| crystal | symmetry | system | theory | remark | result | experiment |
|---|---|---|---|---|---|---|
| In3GaAs3Bi | Amm2 | - | LDA | - | computed band gap 0.00 eV | - |
| WNb2CrN4 | P-3m1 | - | SevenNet-0 (machine-learned potential) | not the ground state | lowest optical phonon at the zone centre (negative if imaginary) -136.9 cm⁻¹ | - |
| TaMoS4 | Cm | ε_biax = -1.5% in the (100) plane | PW91 | - | density of states within about 0.2 eV of the Fermi level 0.471 states/eV per atom | - |
| indium | P6/mmm | - | GGA-PBE | - | lowest optical phonon at the zone centre (negative if imaginary) -44.03 cm⁻¹ | - |
| ordered Mg0.5Zn0.5TeO4 | P2 | - | GGA-PBE | - | formation energy -1.35 eV per atom | - |
| D022 ZrAl3 | I4/mmm | - | SCAN | - | volume 17.4 Å³ per atom | - |
| ordered Zr0.5Ti4.5Ge3 | Amm2 | at 3 GPa | GGA-PBE | - | computed band gap 0.00 eV | - |
| HfNbO4 | I41/amd | - | LDA | doubtful | density of states within about 0.4 eV of the Fermi level 0.619 states/eV per atom | - |
| Bi3As5 | R3m | - | GGA-PBEsol | doubtful | density of states within about 0.2 eV of the Fermi level 0.086 states/eV per atom | - |
| ScVAlAs | Pm | +1.12% shear strain between [100] and [010] | GGA-PBEsol | - | mean distance to the nearest neighbour 2.557 Å; shortest distance from V to its first shell of neighbours 2.620 Å; longest distance from V to its first shell of neighbours 2.907 Å | - |
| ordered Na0.5Li0.5IO3 | Pc | - | HSE | - | computed band gap 3.44 eV | - |
| ordered In0.5Ga0.5S0.25Se0.75 | P3m1 | ε_biax = +1.2% in the (0001) plane | PBE+D3(BJ) | - | electron effective mass 0.10 electron masses | - |
| Sn4GeSi7 | Cm | ε = +2% along [010], all other strain components zero | r²SCAN | - | density of states within about 0.4 eV of the Fermi level 0.083 states/eV per atom; energy relative to the unstrained cell 3.556 meV/atom; uniaxial stress, positive in tension 2.392 GPa | - |
| Hf3RuN2 | Cc | - | GGA-PBE | - | volume 14.2 Å³ per atom | - |
| gallium arsenide | - | ε_biax = -1.5% in the (001) plane | Tersoff (force field) | - | volume 22.2 Å³ per atom | unstrained GaAs (F-43m): volume = 22.59 Å³/atom (diffraction) |
| half-Heusler ScNiBi | F-43m | - | GGA-PBE | - | lowest optical phonon at the zone centre (negative if imaginary) 170.7 cm⁻¹ | - |
| B3P2As | I-4m2 | ε = +1% along [100], all other strain components zero | GFN1-xTB (tight binding) | - | electron effective mass 0.44 electron masses | - |
| ordered Sn0.2Si0.8C | P3m1 | - | PET-OMAD-S (machine-learned potential) | - | formation energy 0.04 eV per atom | - |
| CoRhPt2Cu2 | Pmm2 | keeping the CoRhNi2Cu2 lattice | GGA-PBEsol | - | magnetic moment 0.41 μB per atom | - |
| MnFe4Co2 | Fmm2 | +0.8% biaxial strain in the (001) plane | MEAM (force field) | - | energy relative to the unstrained cell 1.523 meV/atom; mean in-plane stress, positive in tension 2.586 GPa | - |
| Ga2NP | P-4m2 | - | MACE-MPA-0 (machine-learned potential) | - | shear modulus (Hill average) 35.56 GPa; Young's modulus (Hill average) 92.92 GPa; elastic constant C11 132.7 GPa; elastic constant C12 39.08 GPa; elastic constant C13 64.38 GPa; elastic constant C33 120.1 GPa | - |
| ordered In0.25Ga0.25Al0.5P | Pm | - | GGA-PBE | - | mean distance from the P site to its 4 nearest neighbours 2.433 Å | - |
| Zr2Ti4NbN7 | R-3m | at 12 GPa | LDA | - | volume 9.7 Å³ per atom | - |
| MgCdHf2O6 | R3 | +1.12% shear strain between [0001] and [11-20] | PET-OMAD-S (machine-learned potential) | - | energy relative to the unstrained cell 0.239 meV/atom; shear stress 0.562 GPa | - |